First-principles data

1. germanium-II: DFT-PBEsol speed of sound (longitudinal, polycrystalline) 4.536 km s⁻¹, vt (polycrystal) 2.521 km s⁻¹, θD^el 316.9 K; vs experiment: Ge (Fd-3m): longitudinal speed of sound 5400 m/s (low frequency); Ge (cubic, Fd-3m): transverse speed of sound 3.207 km/s (0 K); Ge (phase not stated): Debye temperature 374 K (low-temperature value)
2. palladium sulfide (P63/mmc, no. 194), on the lattice of NiS: DFT (LDA) (remark: without LO-TO splitting) highest Γ-point phonon frequency 391 cm^-1; vs experiment: unstrained PdS (tetragonal PdS, P42/m): highest zone-centre phonon 400.1 cm⁻¹ (ceramic, 10 K, Raman scattering)
3. LiGa2 (Fm-3m, no. 225): DFT-PBEsol bulk modulus K 41 GPa
4. RuAgRh2 (P3m1, no. 156): SevenNet-0 (machine-learned potential) average volume per atom 15 Å3/atom
5. wurtzite zinc selenide: GW (G0W0@PBE) computed lowest direct band-gap energy E_dir 2.348 eV; vs experiment: band gap 2.8 eV (wurtzite)
6. lanthanum chloride (Fm-3m, no. 225): DFT-r2SCAN density 4.523 g cm⁻³, ⟨dNN⟩ 3.081 Å, a 7.115 Å, average Cl-site bond length (8 nearest neighbors) 3.081 Å; vs experiment: LaCl3 (P63/m): density 3842 kg/m³ (298 K)
7. MgAg2Zn (Fm-3m): PET-OMAD-S (machine-learned potential) (remark: without LO-TO splitting) highest Γ-point phonon frequency 249 cm^-1
8. Ta2NbCN2 (P-6m2): PET-MAD-S 1.6 (machine-learned potential) formation energy per atom -1.1 eV per atom